BaSr₂Pd₂ (space group Cmc2₁, #36)
functional: vdW-DF-C09
calculated electronic band gap: 0.00 eV

PtTa₂S₆ (space group C2/m, #12)
functional: r2SCAN+D3(BJ)
calculated electronic band gap: 0.00 eV

TaMoS₄ (space group Pmma, #51)
functional: HISS+SOC
calculated electronic band gap: 0.00 eV

FeCoNi3 (space group I4mm), (110) surface, 3.5 Å film
functional: hybrid DFT (HSE06)
calculated electronic band gap: 0.00 eV

MgZn3W4N8 (space group C2/m)
functional: evGW0@r2SCAN
calculated electronic band gap: 0.94 eV

3R-AgAlO₂
functional: hybrid DFT (HSE06)
calculated electronic band gap: 2.83 eV
experimental value: optical gap 3.6 eV (powder, diffuse reflectance)

CuGeO3 (space group P21/c), (010) surface, 6.8 Å film
functional: hybrid DFT (HSE06)
calculated electronic band gap: 3.32 eV
experimental value: bulk CuGeO3 (orthorhombic chain germanate, Pmma): band gap 3.5 eV (optical absorption)

Sn₅S₆ (space group C2/m, #12), (010) surface plane, 11.2 Å film
functional: DFT (r2SCAN)
calculated electronic band gap: 0.73 eV

Fe₃Co₂Ni (space group P4mm, #99), (110) surface plane, 3.5 Å film
functional: hybrid DFT (HSE06)
calculated electronic band gap: 0.00 eV

ScAuZnIn (space group F4̄3m, #216), (110) surface plane, 11.7 Å film
functional: WC
calculated electronic band gap: 0.00 eV

CoO₈Cl₂ (space group R3̄, #148), sheet, 2 layers
functional: hybrid DFT (HSE06)
calculated electronic band gap: 4.92 eV

CaSn₂Se₃ (space group C2/m, #12), (010) surface plane, 6.3 Å film
functional: hybrid DFT (HSE06)
calculated electronic band gap: 0.00 eV

Sr3Cr2O8 (space group C2), (100) surface, 12.9 Å film
functional: PBEsol+DMFT
calculated electronic band gap: 0.00 eV

BaNiSi (space group P4/nmm, #129)
functional: hybrid DFT (HSE06)
calculated electronic band gap: 0.00 eV

U2Co2Al (space group P4/mbm)
functional: HSEsol
calculated electronic band gap: 0.00 eV

Sc₆Te₃SeS₂ (space group C2/m, #12), (010) surface plane, 17.4 Å film
functional: hybrid DFT (HSE06)
calculated electronic band gap: 0.00 eV

Hf8TeSeS2 (space group Imm2)
functional: MS-B86bl
calculated electronic band gap: 0.00 eV

TiRu₂Ge (space group Fm3̄m, #225), (110) surface plane, 4.3 Å film
functional: hybrid DFT (HSE06)
calculated electronic band gap: 0.00 eV

TaNbZn₂ (space group P4mm, #99)
functional: hybrid DFT (HSE06)
calculated electronic band gap: 0.00 eV

CsYbI3 (space group Pnma), (001) surface, 4.2 Å film
functional: HSEsol
remark: 4f levels left out
calculated electronic band gap: 4.07 eV

Pb3Sn2S4Se (space group I4mm), (110) surface, 11.7 Å film
functional: HISS
calculated electronic band gap: 1.27 eV

Ti3FeRh2 (space group P4/mmm), (101) surface, 5.6 Å film
functional: HISS
calculated electronic band gap: 0.00 eV

ScZn₂ (space group P6₃/mmc, #194), (101̄0) surface plane, 9.0 Å film
functional: hybrid DFT (HSE06)
calculated electronic band gap: 0.00 eV

VCr2Mn3 (space group P4/mmm)
functional: r2SCAN+rVV10
calculated electronic band gap: 0.00 eV

InGaN2, (100) film, about 8 Å thick ({11-20} on the underlying hexagonal axes), with Sc for the outermost In
functional: hybrid DFT (HSE06)
calculated electronic band gap: 2.34 eV

Sr4SnP (space group P4/mmm)
functional: HSE12
calculated electronic band gap: 0.00 eV

Ti₂TeSe₆ (space group C2/m, #12), sheet, 2 layers
functional: HSE06+D3(BJ)
calculated electronic band gap: 0.65 eV

VGeSb (space group P4/nmm, #129)
functional: DFT (PBEsol)
calculated electronic band gap: 0.00 eV

PtAuAg₂ (space group C2/m, #12), (010) surface plane, 4.2 Å film
functional: hybrid DFT (HSE06)
calculated electronic band gap: 0.00 eV

VMoCu10 (space group C2/m)
functional: PBEsol+DMFT
calculated electronic band gap: 0.00 eV

Pb8Se5S (space group C2/m)
functional: hybrid DFT (HSE06)
calculated electronic band gap: 0.00 eV

NbMoRuC (space group P6̄m2, #187), (112̄0) surface plane, 7.5 Å film
functional: r2SCAN+D3(BJ)-ATM
calculated electronic band gap: 0.00 eV